First-principles data

## alpha-BeCl2
PBE+D3(BJ) results
VRH shear modulus G: 7.04 GPa
Young's modulus (Voigt–Reuss–Hill average): 17.52 GPa
Poisson's ratio ν_H in the Hill approximation: 0.244

## MnCoPt3Ni3 in Pmm2, 1 + 1 superlattice
PET-OMat-S (machine-learned potential) results
VRH shear modulus G: 90.26 GPa
Young's modulus (Voigt–Reuss–Hill average): 230.7 GPa
Γ-point frequency of the computational cell's topmost phonon branch: 238.5 cm-1

## LaTeF in P63mc
PET-MAD-S 1.6 (machine-learned potential) results
VRH shear modulus G: 20.15 GPa
Young's modulus (Voigt–Reuss–Hill average): 53.41 GPa
second-order elastic constant C11: 94.25 GPa
second-order elastic constant C12: 38.11 GPa
second-order elastic constant C13: 23.20 GPa
second-order elastic constant C33: 101.0 GPa

## FeW in Pm-3m, 1/1 SL
EAM (force field) results
VRH shear modulus G: 110.5 GPa
Young's modulus (Voigt–Reuss–Hill average): 292.6 GPa
Poisson's ratio ν_H in the Hill approximation: 0.324

## CoNiAgCuSn4 in Pm, 2 + 2 superlattice
PET-OMat-S (machine-learned potential) results
VRH shear modulus G: 28.71 GPa
Young's modulus (Voigt–Reuss–Hill average): 77.43 GPa

## Li4In2SbAs in P4/mmm, 1/1 SL
PET-OMAD-S (machine-learned potential) results
remark: doubtful: it relaxed to a cell whose proportions differ from the given one's by over 8%
VRH shear modulus G: 16.32 GPa
Young's modulus (Voigt–Reuss–Hill average): 42.93 GPa
second-order elastic constant C11: 68.75 GPa
second-order elastic constant C12: 21.93 GPa
second-order elastic constant C13: 29.35 GPa
second-order elastic constant C33: 50.72 GPa

## PdPtAu2 in P-6m2, 1/1 SL
PET-OMat-S (machine-learned potential) results
VRH shear modulus G: 36.09 GPa
Young's modulus (Voigt–Reuss–Hill average): 101.0 GPa
second-order elastic constant C11: 234.7 GPa
second-order elastic constant C12: 149.9 GPa
second-order elastic constant C13: 123.0 GPa
second-order elastic constant C33: 237.6 GPa

## K2CdPbPSb in Pm, 1/1 SL
PET-OMAD-S (machine-learned potential) results
VRH shear modulus G: 9.81 GPa
Young's modulus (Voigt–Reuss–Hill average): 25.32 GPa
Poisson's ratio ν_H in the Hill approximation: 0.290
longitudinal wave velocity of the polycrystalline aggregate: 2.724 km s⁻¹
v_t (polycrystal): 1.481 km s⁻¹
θ_D from the mean sound velocity: 151.7 K

## ordered AlSb0.5As0.5 in P-4m2, 2/2 SL
PET-OMAD-S (machine-learned potential) results
VRH shear modulus G: 30.31 GPa
Young's modulus (Voigt–Reuss–Hill average): 77.37 GPa

## FeRuSiP in Pm, 1 + 1 superlattice
SevenNet-l3i5 (machine-learned potential) results
VRH shear modulus G: 85.39 GPa
Young's modulus (Voigt–Reuss–Hill average): 227.0 GPa
Γ-point frequency of the computational cell's topmost phonon branch: 429.8 cm-1
Poisson's ratio ν_H in the Hill approximation: 0.329
longitudinal wave velocity of the polycrystalline aggregate: 6.839 km s⁻¹
v_t (polycrystal): 3.451 km s⁻¹

## FeNiSeTe in P3m1, 1/1 SL
PET-OMat-S (machine-learned potential) results
VRH shear modulus G: 13.02 GPa
Young's modulus (Voigt–Reuss–Hill average): 36.83 GPa
Γ-point frequency of the computational cell's topmost phonon branch: 161.4 cm-1

## Ba2Ag2BiAs in P-3m1, 2/2 SL
GGA-PBEsol results
VRH shear modulus G: 26.39 GPa
Young's modulus (Voigt–Reuss–Hill average): 66.24 GPa
Poisson's ratio ν_H in the Hill approximation: 0.255
longitudinal wave velocity of the polycrystalline aggregate: 3.319 km s⁻¹
v_t (polycrystal): 1.903 km s⁻¹
θ_D from the mean sound velocity: 203.9 K

## ordered GaSb0.5As0.5 in P-4m2, 2/2 SL
PET-MAD-S 1.6 (machine-learned potential) results
VRH shear modulus G: 35.62 GPa
Young's modulus (Voigt–Reuss–Hill average): 88.18 GPa
Poisson's ratio ν_H in the Hill approximation: 0.238
empirically estimated Vickers hardness: 5.378 GPa
longitudinal wave velocity of the polycrystalline aggregate: 4.374 km s⁻¹
v_t (polycrystal): 2.565 km s⁻¹

## BaSrCl4 in Pmmn, 2 + 2 superlattice
PET-MAD-S 1.6 (machine-learned potential) results
VRH shear modulus G: 13.38 GPa
Young's modulus (Voigt–Reuss–Hill average): 35.62 GPa
Poisson's ratio ν_H in the Hill approximation: 0.331
longitudinal wave velocity of the polycrystalline aggregate: 4.000 km s⁻¹
v_t (polycrystal): 2.010 km s⁻¹
θ_D from the mean sound velocity: 214.5 K

## zinc blende GaSb
revPBE results
VRH shear modulus G: 27.90 GPa
Young's modulus (Voigt–Reuss–Hill average): 68.73 GPa
second-order elastic constant C11: 69.39 GPa
second-order elastic constant C12: 29.29 GPa
second-order elastic constant C44: 34.82 GPa
Poisson's ratio ν_H in the Hill approximation: 0.232
lab value: shear modulus 34.2 GPa (isotropic average of measured elastic constants), Young's modulus 85 GPa (polycrystal, 298 K), C11 88.5 GPa (cubic, 298 K), C12 40.4 GPa (ZnS type, single crystal, adiabatic), C44 43.2 GPa (cubic), Poisson's ratio 0.31 (zincblende)

## FeCoNi in Pmc21, 2/2 SL
EAM (force field) results
VRH shear modulus G: 52.20 GPa
Young's modulus (Voigt–Reuss–Hill average): 140.7 GPa
Poisson's ratio ν_H in the Hill approximation: 0.347
longitudinal wave velocity of the polycrystalline aggregate: 5.098 km s⁻¹
v_t (polycrystal): 2.466 km s⁻¹
θ_D from the mean sound velocity: 369.0 K
lab value: FeCoNi (alloy, Fm-3m): Young's modulus 174 GPa (isotropic average from single-crystal sound velocities); FeCoNi (Fm-3m): Poisson's ratio 0.35 (polycrystal); FeCoNi (fcc, Fm-3m): shear modulus 62.1 GPa

## Al3PSbAs in Pmm2, 1/1 SL
MACE-MPA-0 (machine-learned potential) results
VRH shear modulus G: 34.42 GPa
Young's modulus (Voigt–Reuss–Hill average): 89.35 GPa
Poisson's ratio ν_H in the Hill approximation: 0.298
empirically estimated Vickers hardness: 5.197 GPa
longitudinal wave velocity of the polycrystalline aggregate: 5.818 km s⁻¹
v_t (polycrystal): 3.120 km s⁻¹

## ordered Hf2.5Ti2.5Nb in Pc, 2/2 SL
PET-OMAD-S (machine-learned potential) results
VRH shear modulus G: 21.43 GPa
Young's modulus (Voigt–Reuss–Hill average): 59.93 GPa

## ScInGa2O6 in P-3m1, 1/1 SL
MACE-MPA-0 (machine-learned potential) results
VRH shear modulus G: 74.49 GPa
Young's modulus (Voigt–Reuss–Hill average): 194.4 GPa
Γ-point frequency of the computational cell's topmost phonon branch: 635.6 cm-1
Poisson's ratio ν_H in the Hill approximation: 0.305
longitudinal wave velocity of the polycrystalline aggregate: 6.875 km s⁻¹
v_t (polycrystal): 3.642 km s⁻¹

## CsSnBrI2 perovskite in P4/mmm
PET-OMAD-S (machine-learned potential) results
VRH shear modulus G: 7.50 GPa
Young's modulus (Voigt–Reuss–Hill average): 19.74 GPa
second-order elastic constant C11: 44.09 GPa
second-order elastic constant C12: 3.21 GPa
second-order elastic constant C13: 5.14 GPa
second-order elastic constant C33: 45.86 GPa

## Hg2Zn2SeSTe2 in P3m1, 1 + 1 superlattice
Stillinger-Weber (force field) results
VRH shear modulus G: 21.81 GPa
Young's modulus (Voigt–Reuss–Hill average): 58.13 GPa
second-order elastic constant C11: 85.56 GPa
second-order elastic constant C12: 44.03 GPa
second-order elastic constant C13: 41.46 GPa
second-order elastic constant C33: 96.88 GPa

## In4P2SbAs in P-4m2, 1 + 1 superlattice
PET-MAD-S 1.6+D3(BJ) (machine-learned potential) results
VRH shear modulus G: 25.49 GPa
Young's modulus (Voigt–Reuss–Hill average): 66.74 GPa
second-order elastic constant C11: 97.48 GPa
second-order elastic constant C12: 29.53 GPa
second-order elastic constant C13: 47.44 GPa
second-order elastic constant C33: 80.12 GPa

## TaWMo2As2P2 in Pmm2, 2/2 SL
SevenNet-l3i5 (machine-learned potential) results
VRH shear modulus G: 70.31 GPa
Young's modulus (Voigt–Reuss–Hill average): 185.1 GPa
Poisson's ratio ν_H in the Hill approximation: 0.316
longitudinal wave velocity of the polycrystalline aggregate: 5.099 km s⁻¹
v_t (polycrystal): 2.643 km s⁻¹
θ_D from the mean sound velocity: 350.6 K

## Pt2NiPdGe4 in Pm, 1/1 SL
PET-OMat-S (machine-learned potential) results
VRH shear modulus G: 45.68 GPa
Young's modulus (Voigt–Reuss–Hill average): 122.8 GPa
Γ-point frequency of the computational cell's topmost phonon branch: 246.8 cm-1
Poisson's ratio ν_H in the Hill approximation: 0.344
longitudinal wave velocity of the polycrystalline aggregate: 4.186 km s⁻¹
v_t (polycrystal): 2.043 km s⁻¹

## AlGaAsSb in Pm, 1/1 SL
GGA-PBE results
VRH shear modulus G: 31.58 GPa
Young's modulus (Voigt–Reuss–Hill average): 79.15 GPa

## CuNiInSb in Pm, 1/1 SL
SevenNet-0 (machine-learned potential) results
VRH shear modulus G: 11.55 GPa
Young's modulus (Voigt–Reuss–Hill average): 33.23 GPa
Γ-point frequency of the computational cell's topmost phonon branch: 204.3 cm-1

## Ga2Al2As3Sb in C2
GFN1-xTB (tight binding) results
VRH shear modulus G: 24.92 GPa
Young's modulus (Voigt–Reuss–Hill average): 65.80 GPa

## AlInB4P4As2 in P-4m2, 1 + 1 superlattice
SevenNet-0 (machine-learned potential) results
VRH shear modulus G: 34.87 GPa
Young's modulus (Voigt–Reuss–Hill average): 93.86 GPa

## PtRuNi2Ge4 in Pm
PET-OMat-S (machine-learned potential) results
VRH shear modulus G: 47.24 GPa
Young's modulus (Voigt–Reuss–Hill average): 127.4 GPa
Γ-point frequency of the computational cell's topmost phonon branch: 272.9 cm-1
Poisson's ratio ν_H in the Hill approximation: 0.348
longitudinal wave velocity of the polycrystalline aggregate: 4.569 km s⁻¹
v_t (polycrystal): 2.204 km s⁻¹

## Ta2HfNbV2C4 in Pc, 2/2 SL
MACE-MPA-0 (machine-learned potential) results
VRH shear modulus G: 111.4 GPa
Young's modulus (Voigt–Reuss–Hill average): 291.3 GPa
Poisson's ratio ν_H in the Hill approximation: 0.307
longitudinal wave velocity of the polycrystalline aggregate: 6.155 km s⁻¹
v_t (polycrystal): 3.246 km s⁻¹
θ_D from the mean sound velocity: 468.1 K

## InBAl2Sb2AsP in Pm, 2 + 2 superlattice
MACE-MPA-0 (machine-learned potential) results
VRH shear modulus G: 24.13 GPa
Young's modulus (Voigt–Reuss–Hill average): 64.36 GPa

## TaWMo4 in Cmme, 2/2 SL
EAM (force field) results
VRH shear modulus G: 117.0 GPa
Young's modulus (Voigt–Reuss–Hill average): 305.6 GPa
Poisson's ratio ν_H in the Hill approximation: 0.306
longitudinal wave velocity of the polycrystalline aggregate: 5.684 km s⁻¹
v_t (polycrystal): 3.008 km s⁻¹
θ_D from the mean sound velocity: 397.1 K